Computed values

Crystal & Symmetry & System & expt. & Theory & Remark & Average volume per atom [A^3/atom] \\
\hline
ordered W$_{0.8}$Mo$_{0.2}$N & Amm2 & +1% uniaxial strain along [010] & - & CHGNet 0.3.0 (machine-learned potential) & - & 10 \\
ordered Ge$_{0.5}$Sn$_{0.5}$O$_{2}$ & Cmmm & - & - & DFT (PBE) & - & 11 \\
Mo3Al8 & C2/m & - & - & SevenNet-0 (machine-learned potential) & doubtful: it relaxed to a cell whose proportions differ from the given one's by over 8% & 15 \\
MgCuSnGeO$_{6}$ & R3 & - & - & DFT (PBEsol) & - & 11 \\
Ag$_{2}$Nb$_{3}$S$_{6}$Te & Amm2 & -3% biaxial strain in the (001) plane & - & DFT (r2SCAN) & - & 19 \\
purple plague (AuAl2) & Fm-3m & +0.5% uniaxial strain along [111] & unstrained AuAl2 (Fm-3m): volume 18.00 Å³/atom (diffraction) & DFT (PBEsol) & - & 18 \\
Ta$_{2}$O$_{5}$ & Pmm2 & +2.4% biaxial strain in the (001) plane & unstrained Ta2O5 (Pmmm): volume 12.73 Å³/atom (diffraction) & PET-OMat-S+D3(BJ) (machine-learned potential) & - & 13 \\
Zr$_{3}$Si$_{3}$N$_{8}$ & P$\bar{6}$ & - & - & DFT (PBE) & - & 14 \\
ordered Sn$_{0.5}$Si$_{0.25}$Ge$_{0.25}$Se$_{2}$ & Pmmm & - & - & MACE-MPA-0 (machine-learned potential) & - & 26 \\
ordered PdSn$_{0.5}$Ge$_{0.5}$ & Pmn2$_{1}$ & -3% uniaxial strain along [100] & - & PET-OMat-S (machine-learned potential) & - & 18 \\
Si$_{2}$CGe & P$\bar{4}$m2 & - & - & DFT (r2SCAN) & - & 15 \\
ZrTi3Si8 & C222 & +1% biaxial strain in the (001) plane & - & PET-OMAD-S (machine-learned potential) & - & 15 \\
La$_{5}$LuO$_{9}$ & P3m1 & - & - & MACE-MPA-0+D3(BJ) (machine-learned potential) & - & 15 \\
PbZrO$_{3}$ & Amm2 & +0.8% biaxial strain in the (001) plane & unstrained PbZrO3 (Amm2): volume 14.36 Å³/atom (diffraction) & LAK & - & 15 \\
BaAlSiH & P3m1 & - & - & DFT (PBEsol) & - & 20 \\
ordered Hf$_{0.5}$Zr$_{0.5}$NbO$_{4}$ & P2/m & +3% uniaxial strain along [010] & - & PET-OMAD-S (machine-learned potential) & - & 10 \\
zinc-blende ZnS & F-43m & +0.8% uniaxial strain along [001] & unstrained ZnS (F-43m): volume 19.84 Å³/atom (diffraction) & DFT (PBE) & - & 20 \\
CuAu-type In$_{0.5}$Ga$_{0.5}$As & - & - & - & PET-MAD-S 1.6 (machine-learned potential) & - & 26 \\
ordered WSi$_{0.5}$Ge$_{0.5}$ & C2/m & - & - & DFT (PBEsol) & doubtful: it relaxed to a cell whose proportions differ from the given one's by over 8% & 15 \\
ordered GaP$_{0.5}$As$_{0.25}$Sb$_{0.25}$ & Cm & - & - & GFN1-xTB (tight binding) & - & 24 \\
GaAlB2Sb4 & Pmm2 & - & - & rVV10 & - & 27 \\
ordered Hg$_{0.5}$Zn$_{0.5}$S & P6$_{3}$mc & - & - & DFT (PBEsol) & - & 22 \\
Pt$_{3}$Sn$_{7}$ & Im$\bar{3}$m & - & - & DFT (r2SCAN) & - & 23 \\
cubic SrVO3 & Pm-3m & -1.5% biaxial strain in the (110) plane & unstrained SrVO3 (Pm-3m): volume 11.33 Å³/atom (diffraction) & DFT (PBE) & - & 11 \\